Calculated properties

## ZnEu2BaO5 [Immm, no. 71]
DFT (PBEsol) results
ΔE(f → empty bands) in the Hubbard-I limit: 7.4 eV

## PdAg2Br4 [C2/m, no. 12]
r2SCAN+rVV10 results
magnetic moment: 0.00 μB per atom

## TlNa4I3Br2 [C2/m, no. 12]
DFT (r2SCAN) results
ion-clamped dielectric constant (r²SCAN): 3.56

## Tc2TlNaO8 [I-4, no. 82]
DFT (r2SCAN) results
magnetic moment: 0.00 μB per atom

## Cs2CeHgI6 [Fm-3m]
r2SCAN+U results
formation energy from the elements: -1.40 eV atom⁻¹

## ZnPb2F6 [R-3, no. 148]
hybrid DFT (HSE06) results
theoretical smallest direct gap: 6.05 eV

## Pt2EuAs2 [P4/nmm, no. 129]
DFT (r2SCAN) results
density: 11.75 g/cm3
E_compound − E_competing phases: 67 meV/atom
cohesive energy: 4.74 eV atom⁻¹
DOS at EF: 0.73 per eV per atom

## V2BiNaO6 [I4mm, no. 107]
r2SCAN+U results
mean atomic volume: 12.8 Å3/atom

## TaS2 [P-3m1]
DFT (PBE) results
theoretical energy gap: 0.00 eV

## NbNiAl [F-43m]
DFT (PBE) results
density: 6.15 g/cm3
E_compound − E_competing phases: 77 meV/atom
cohesive energy: 5.43 eV atom⁻¹
DOS at EF: 0.02 per eV per atom

## ThCH [C2/m, no. 12]
DFT (r2SCAN) results
bulk elastic modulus: 104 GPa

## NaNiMoF6 [P321]
r2SCAN+U results
maximum atomic magnetic moment μ_max: 1.75 μB
saturation magnetic polarisation Js: 0.10 T
energy of the lowest non-ferromagnetic order relative to the ferromagnetic state: -8 meV per magnetic atom

## rhombohedral La2NiMnO6 [R-3], start: HSE06
G0W0@HSE06 results
QP energy gap Eg from HSE06-based G0W0: 3.22 eV
minimum direct quasiparticle gap within a single spin channel (G_0W_0, HSE06 starting point): 3.85 eV
spin splitting of the conduction band edge (HSE06+G0W0): 0.74 eV
VBM exchange splitting ΔEex (G₀W₀/HSE06): 0.27 eV
observed: La2NiMnO6 (monoclinic B-site ordered double perovskite, P21/c): band gap 1.42 eV (ceramic, UV-visible absorption)

## NbTi5 [P-62m, no. 189]
DFT (r2SCAN) results
formation energy from the elements: 0.04 eV atom⁻¹

## BaRaPo2 [R-3m, no. 166]
r2SCAN, at 300 K with vibrations results
phonon-corrected volume V at 300 K from the r2SCAN meta-GGA: 49.38 Å3/atom

## Ta2Te3 [C2/m]
DFT (r2SCAN) results
mean atomic volume: 27.7 Å3/atom
observed: volume 25.83 Å³/atom (diffraction)

## UK2O4 [I4/mmm, no. 139]
an optimally tuned hybrid (PBE-based) results
tuned percentage of short-range HF exchange: 21.0 %
spread of the WF selected for tuning: 1.22 Å²

## PdFe3As4 [P2_1/m, no. 11]
DFT (r2SCAN) results
mean atomic volume: 14.9 Å3/atom

## SrGaSn [P63/mmc]
r2SCAN+rVV10 results
magnetic moment: 0.00 μB per atom

## Sr2MgWO6 [I4/m]
DFT (PBE) results
mean atomic volume: 12.7 Å3/atom

## Gd2Co3Be [R-3m]
DFT (r2SCAN) results
magnetic moment: 1.83 μB per atom

## TbCl2F [C2/c, no. 15]
DFT (r2SCAN) results
density: 4.99 g/cm3
E_compound − E_competing phases: 1 meV/atom

## Cu4PbSrO4 [C2, no. 5], nonmagnetic calculation
DFT (r2SCAN) results
mean atomic volume: 15.2 Å3/atom

## K2Zn3Te4 [P42/nnm]
r2SCAN+rVV10 results
formation energy from the elements: -0.77 eV atom⁻¹

## NiMg2LiO4 [P4/mmm, no. 123]
r2SCAN+U results
mean atomic volume: 8.8 Å3/atom

## Fe7O10 [P-1]
r2SCAN+U results
formation energy from the elements: -1.64 eV atom⁻¹

## Bi2CaI4 [P2_1/m, no. 11]
hybrid DFT (HSE06) results
theoretical energy gap: 1.44 eV

## Cr2I3Br3 [P1]
r2SCAN+rVV10 results
maximum atomic magnetic moment μ_max: 2.92 μB
saturation magnetic polarisation Js: 0.28 T
energy of the lowest non-ferromagnetic order relative to the ferromagnetic state: 3 meV per magnetic atom

## ZnMg8La [C2/m, no. 12], nonmagnetic calculation
DFT (r2SCAN) results
density: 2.86 g/cm3
cohesive energy: 1.92 eV atom⁻¹
DOS at EF: 0.471 per eV per atom

## Al2Mg [Fd-3m, no. 227]
DFT (r2SCAN) results
theoretical energy gap: 0.00 eV

## Be2Y2O5 [C2/c, no. 15]
hybrid DFT (HSE06) results
theoretical smallest direct gap: 6.00 eV

## ScBeSrF7 [P2_1/m, no. 11]
DFT (r2SCAN) results
mean atomic volume: 16.1 Å3/atom